Simulation summary

Task: estimate the r2SCAN result for Pt6SrB2 (space group P6/mmm).
Answer: e-ph resistivity at 300 K (I ∥ ab) 9.258 μΩ-cm, phonon-induced electrical resistivity in the c direction at 300 K 7.110 μΩ-cm, dimensionless electron–phonon coupling λel-ph 0.193 and electron mean free path (EMFP) at 300 K 19.72 nm

Task: estimate the r2SCAN+D4 result for NaCuC2 (space group P4/mmm) (+2% biaxial strain in the (110) plane).
Answer: mean atomic volume 17.4 A^3/atom

Task: estimate the SevenNet-l3i5 (machine-learned potential) result for HfAg2Cl2Br4 (space group C2/m).
Answer: mean atomic volume 32.2 A^3/atom

Task: estimate the r2SCAN result for AlIn4AgSe8 (space group P-42m).
Answer: unit-cell parameter a 5.838 angstrom, lattice parameter c 11.70 angstrom, calculated density 5.106 g/cc and average nearest-neighbor distance 2.517 angstrom

Q: What does HSE06 give for Ba2Se3S (space group P1)?
A: The theoretical electronic band gap is 1.65 eV.

Q: What does SevenNet-l3i5 (machine-learned potential) give for NiLaSiN (space group P4/nmm)?
A: The ΔEf is -1.06 eV/atom.

Task: estimate the optB88-vdW result for In2Ir (space group Fm-3m) (remark: without LO-TO splitting).
Answer: highest phonon wavenumber at q = 0 (without LO–TO splitting) 140 cm^-1

Q: What does rVV10 give for TiAuAgCs2S4 (space group C222)?
A: The theoretical electronic band gap is 1.32 eV.

Task: estimate the PBEsol result for AlMo2WN4 (space group P3m1).
Answer: mean atomic volume 11.3 A^3/atom

Q: What does HSE06 give for Si4GeC3 (space group P-43m) ((001) biaxial strain, ε = -1.6%)?
A: The density of states N(E) averaged over approximately EF ± 0.2 eV is 0.067 states/eV per atom, the energy relative to the unstrained structure is 6.899 meV atom⁻¹ and the average in-plane stress (tensile positive) is -5.599 GPa.

Q: What does HSE06 give for HgHf2I2Br2 (space group C2/m) (remark: doubtful: it relaxed to a cell whose proportions differ from the given one's by over 8%)?
A: The ΔEf is -0.95 eV/atom.

Q: What does PBEsol+SOC give for KScS2 (space group R-3m)?
A: The theoretical minimum direct band gap is 2.368 eV.

Q: What does PET-OMAD-S (machine-learned potential) give for Al2RuTi (space group P-6m2)?
A: The G_Hill is 74.30 GPa, the Young's modulus (Voigt–Reuss–Hill average) is 187.5 GPa, the second-order elastic constant C11 is 196.7 GPa, the second-order elastic constant C12 is 77.44 GPa, the second-order elastic constant C13 is 96.22 GPa and the second-order elastic constant C33 is 265.1 GPa.

Q: What does PBEsol give for Hf2RuNi (space group P4/mmm)?
A: The ΔEf is -0.57 eV/atom.

Task: estimate the r2SCAN result for orthorhombic tungsten(VI) oxide (space group Pbcn) (+0.5% strain applied along the [100] axis).
Answer: mean atomic volume 13.5 A^3/atom
As measured, unstrained WO3 (P21/c) has a volume of 13.24 Å³/atom (diffraction).

Q: What does AM05 give for AuCo2Zr2 (space group Immm)?
A: The density of states N(E) averaged over approximately EF ± 0.2 eV is 0.888 states/eV per atom, the spin polarization around the Fermi energy is -5.15 % and the maximum local spin moment is 0.333 μB.